Computed values

| Crystal | Space group | System | Functional | Remark | Result | observed |
|---|---|---|---|---|---|---|
| Si1 Sn1 | P$\bar{6}$m2 | - | PET-OMat-S (machine-learned potential) | - | G$_{H}$ 34.64 GPa; E$_{VRH}$ 85.20 GPa; elastic tensor component C$_{11}$ 102.8 GPa; elastic tensor component C$_{12}$ 33.61 GPa; elastic tensor component C$_{13}$ 20.01 GPa; elastic tensor component C$_{33}$ 120.4 GPa | - |
| Ag5 Pd3 | I4/mmm | - | PET-OMat-S (machine-learned potential) | - | G$_{H}$ 35.32 GPa; E$_{VRH}$ 95.99 GPa; elastic tensor component C$_{11}$ 164.6 GPa; elastic tensor component C$_{12}$ 69.94 GPa; elastic tensor component C$_{13}$ 104.0 GPa; elastic tensor component C$_{33}$ 136.4 GPa | - |
| ReSnS4 | - | sheet | r²SCAN | - | density of states within about 0.2 eV of the Fermi energy 0.574 states/eV per atom | - |
| N2 Nb1 Ta1 | P4/mmm | - | PET-MAD-S 1.6 (machine-learned potential) | - | mean atomic volume 10.7 Å³/atom | - |
| Li2 Nb1 O6 Sb1 | R3 | at the lattice parameters of Li$_{2}$NbBiO$_{6}$ | HSE06@PBE | - | calculated bandgap energy 4.42 eV | - |
| Ca2 Mn2 O5 | Pbam | - | GGA-PBEsol | not the ground state | density of states within about 0.4 eV of the Fermi energy 0.135 states/eV per atom; electron spin polarization in an energy window around E$_{F}$ 31.61 %; maximum local spin moment 2.999 μ_B | - |
| Mg2 S1 Se6 Si1 | - | isolated sheet, in-plane ε$_{xx}$ = ε$_{yy}$ = -1.5% | HSE | doubtful: the cells may differ in a second way, such as a distortion that only some of them made, so their differences needn't come from the stated change | ionization energy 6.55 eV | - |
| MgCdSSe | R3m | - | HSE06@PBE | - | calculated bandgap energy 2.61 eV | - |
| Co1 O4 Sr1 Y1 | Cmmm | Amm2 ordering, 67% unlike pairs | PET-OMat-S (machine-learned potential) | - | mean atomic volume 12.2 Å³/atom | - |
| Ge1 Mg1 N2 | P3m1 | ε$_{biax}$ = +1.6% in the (0001) plane, all other strains zero | GGA-PBEsol | doubtful: the gap is so narrow that the bands may be crossed or inverted | calculated bandgap energy 0.02 eV | Ge1 Mg1 N2 (Pna21): band gap = 4.28 eV (film, optical transmittance) |
| Ge2 N4 Si1 | Cc | biaxial ε$_{∥}$ = +2.4%, (001) plane | PET-OMAD-S+D3(BJ) (machine-learned potential) | - | mean atomic volume 10.9 Å³/atom | - |
| Ag3 Fe2 Ni3 | P4mm | - | GGA-PBE | doubtful | electron spin polarization in an energy window around E$_{F}$ -74.40 % | - |
| Cr1 Ga1 Mn2 N1 | P4/mmm | - | LDA | - | cell length a 3.716 Å; unit-cell parameter c 7.408 Å; density 7.972 g/cc; average nearest-neighbor distance 2.001 Å | - |
| S3 Se1 W2 | - | isolated sheet | PBE0@PBE | - | calculated bandgap energy 3.09 eV | - |
| Mg2CdSn5O8 | Pm | - | PBEsol+D3(BJ) | doubtful: it includes the strain energy of another functional's geometry | ΔH$_{f}$ -1.56 eV per atom | - |
| S2 Zr1 | - | isolated sheet, at the lattice parameters of ZrSe$_{2}$ | GGA-PBEsol | - | average nearest-neighbor distance 2.604 Å; thickness t measured between outermost atomic centres 3.073 Å; average S-site bond length (3 nearest neighbors) 2.604 Å | - |